Task: estimate the LDA result for KBrF2 in P63/mmc.
Answer: second-order elastic constant C<sub>44</sub> -3.72 GPa

Q: What does HSE give for hexagonal lutetium copper silicide LuCuSi in P6<sub>3</sub>/mmc?
A: The enthalpy of formation is -0.69 eV per atom.

Q: What does rMS-RPBEl give for ZrTiFe2 in P4/mmm?
A: The density of states within about 0.2 eV of the Fermi energy is 0.262 states/eV per atom.

Q: What does LDA give for Ni4N in Pm-3m (-1.6% biaxial strain in the (001) plane)?
A: The magnetization M is 0.20 μB/atom.

Task: estimate the r²SCAN result for trigonal intermetallic Pt<sub>2</sub>CdGa<sub>2</sub> in P-3m1.
Answer: volume per atom 17.6 Å³ per atom

Task: estimate the vdW-DF3-opt2 result for hexagonal rubidium silver telluride RbAgTe in P-6m2 (remark: doubtful: the gap is so narrow that the bands may be inverted).
Answer: conduction-band effective mass 0.06 m_e

Q: What does LDA give for trigonal Al<sub>5</sub>As<sub>5</sub>GaSb in P3m1 (remark: doubtful: the gap is so narrow that the bands may be inverted)?
A: The conduction-band effective mass is 0.09 m_e.

Q: What does GGA-PBEsol give for trigonal potassium iridium telluride KIrTe<sub>2</sub> in P-3m1 (remark: without LO-TO splitting)?
A: The top zone-centre optical mode is 185 cm^-1.

When unstrained AgAlO2 (Pna21) is measured, the band gap is 2.95 eV (powder).
Task: estimate the HSE result for 2H-AgAlO<sub>2</sub> (+0.75% [1-100] uniaxial strain).
Answer: calculated energy band gap 2.88 eV

Task: estimate the r²SCAN result for rhombohedral scandium indium sulfide Sc<sub>2</sub>In<sub>2</sub>S in R-3m ([11-20] axis strained by -1.5%, remaining dimensions unchanged).
Answer: average nearest-neighbour interatomic distance 2.635 Å, minimum first-shell coordination distance d<sub>min</sub> of Sc 2.518 Å and longest Sc bond length in the first coordination shell 2.527 Å

Task: estimate the LDA result for KGaO2 in P63/mmc.
Answer: ε(0) 11.0

Q: What does MS2 give for cubic intermetallic Ta<sub>2</sub>WTi in Fm-3m?
A: The volume per atom is 16.7 Å³ per atom.

Q: What does r²SCAN give for K2HfTeO6 in Fm-3m (+2.4% uniaxial strain along [001], other dimensions held)?
A: The min. optical phonon freq. at Γ (imag. as negative) is 135.6 cm^-1, the mean electronic dielectric constant ε<sub>∞</sub> is 3.895, the directionally averaged long-wavelength refractive index is 1.974 and the Δn (n<sub>e</sub> − n<sub>o</sub>) is 0.008.

Task: estimate the GGA-PBEsol result for orthorhombic BrF<sub>3</sub>PdRb<sub>2</sub> in Amm2.
Answer: volume per atom 22.4 Å³ per atom

Task: estimate the GGA-PBEsol result for Li3Te in Pm-3m.
Answer: electron-phonon resistivity at 300 K 14.2 μΩ cm

Task: estimate the r²SCAN result for rhombohedral gallium carbide Ga<sub>4</sub>C<sub>3</sub> in R-3m.
Answer: crystallographic density D<sub>x</sub> 6.060 g/cm3, average nearest-neighbour interatomic distance 2.008 Å, cell length a 3.371 Å, c lattice constant 26.30 Å and average distance from the Ga site to the atoms in its nearest-neighbour shell 2.067 Å